Calculated properties

| crystal | space group | theory | cell volume per atom [A^3/atom] | measured |
|---|---|---|---|---|
| LaAcFeN₃ | P2₁/m | r²SCAN | 17.9 | - |
| Na6HfO5 | I4mm | r²SCAN | 13.1 | - |
| RbCu₂(SO₄)₂(OH)·H₂O | Cm | r²SCAN+U | 11.1 | - |
| Ba₂YbTaO₆ | I4/m | r²SCAN | 14.8 | Ba2YbTaO6 (Fm-3m): volume = 14.77 Å³/atom (diffraction) |
| MgZn₂Br₆ | C2/c | r²SCAN+rVV10 | 27.1 | - |
| Li₂CrV₃O₈ | C2/c | r²SCAN+U | 10.1 | - |
| PdCr₂Te₆ | P-31m | r²SCAN+rVV10 | 25.7 | - |
| CrOF | Pmmn | r²SCAN+U+rVV10 | 10.7 | - |
| KCuZrF7 | Cmcm | r²SCAN+U | 13.3 | volume = 13.39 Å³/atom (diffraction) |
| Ca₃PdIn₃Ge₂ | P-62m | r²SCAN | 23.0 | - |
| Pt₃Au₂Ga₂ | R-3m | r²SCAN | 16.5 | - |
| C₈H₁₀N₈O₂ | P2₁/c | r²SCAN+rVV10 | 9.1 | volume = 9.57 Å³/atom (173 K, diffraction) |
| La₂Ag₃Al | Cm | r²SCAN | 24.2 | - |
| Na₂SrNpF₈ | I-4m2 | r²SCAN+U | 14.3 | - |
| BaMg8Al4 | I4/mmm | r²SCAN | 22.4 | - |
| RbCeHgTe₃ | Cmcm | r²SCAN+rVV10 | 36.5 | - |